Calculated properties

Within hybrid DFT (HSE06), zinc blende ZnO (-2.4% uniaxial strain along [001]) (remark: without LO-TO splitting) is found to have a highest-frequency Γ mode without LO–TO splitting of 395 1/cm. As measured, ZnO (P63mc) has a highest zone-centre phonon of 552 cm⁻¹ (the silent B1 mode, at 10 K, by inelastic neutron scattering, on a single crystal).

Zn$_{7}$Se$_{2}$Te$_{5}$ (R3m, rhombohedral) was studied in Stillinger-Weber (force field) (remark: without LO-TO splitting), where its highest-frequency Γ mode without LO–TO splitting equals 309 1/cm.

Within SevenNet-0 (machine-learned potential), YZr$_{2}$N$_{3}$ (I4/mmm, tetragonal) (+0.5% biaxial strain in the (001) plane) (remark: without LO-TO splitting) is found to have a highest-frequency Γ mode without LO–TO splitting of 469 1/cm.

Al$_{2}$B$_{2}$SbAs$_{3}$ (Cm, monoclinic) was studied in DFT (r2SCAN) (remark: without LO-TO splitting), where its highest-frequency Γ mode without LO–TO splitting equals 594 1/cm.

CaSc2Ni3 (P4/mmm) was studied in PET-OMat-S (machine-learned potential) (remark: without LO-TO splitting), where its highest-frequency Γ mode without LO–TO splitting equals 252 1/cm.

Within PET-OMat-S (machine-learned potential), RhCu$_{7}$ (Fm-3m, cubic) (remark: without LO-TO splitting) is found to have a highest-frequency Γ mode without LO–TO splitting of 265 1/cm.

Ti$_{3}$Mg$_{5}$ (Pmmm, orthorhombic) (on the lattice of Ti3In5) was studied in hybrid DFT (HSE06) (remark: without LO-TO splitting), where its highest-frequency Γ mode without LO–TO splitting equals 293 1/cm.

ZnCd3Te4 (P3m1) was studied in r2SCAN+D3(BJ)-ATM (remark: without LO-TO splitting), where its highest-frequency Γ mode without LO–TO splitting equals 183 1/cm.

Ca$_{2}$BiSbO$_{6}$ (R-3, rhombohedral) (at 2 GPa) was studied in DFT-PBEsol (remark: without LO-TO splitting), where its highest-frequency Γ mode without LO–TO splitting equals 663 1/cm.

Within SevenNet-l3i5 (machine-learned potential), KAgTe (P6$_{3}$/mmc, hexagonal) (remark: without LO-TO splitting) is found to have a highest-frequency Γ mode without LO–TO splitting of 134 1/cm.

Ag2ZrCl6 (R-3) was studied in DFT-PBEsol (remark: without LO-TO splitting), where its highest-frequency Γ mode without LO–TO splitting equals 319 1/cm.

Ba$_{2}$SrNBi (P4/mmm, tetragonal) was studied in optPBE-vdW (remark: without LO-TO splitting), where its highest-frequency Γ mode without LO–TO splitting equals 134 1/cm.

rock-salt GaN (Fm-3m) (-1% biaxial strain in the (111) plane) was studied in GFN1-xTB (tight binding) (remark: without LO-TO splitting), where its highest-frequency Γ mode without LO–TO splitting equals 119 1/cm. In experiments on unstrained GaN (F-43m), the highest zone-centre phonon is 552 cm⁻¹.

Nb$_{3}$Ni (Pm-3n, cubic) was studied in DFT (r2SCAN) (remark: without LO-TO splitting), where its highest-frequency Γ mode without LO–TO splitting equals 293 1/cm.

Within SevenNet-l3i5 (machine-learned potential), RbAgAlF$_{6}$ (C2, monoclinic) (remark: doubtful; without LO-TO splitting) is found to have a highest-frequency Γ mode without LO–TO splitting of 513 1/cm.

Within DFT (r2SCAN), ZnFeP2O7 (P1) (remark: without LO-TO splitting) is found to have a highest-frequency Γ mode without LO–TO splitting of 1115 1/cm.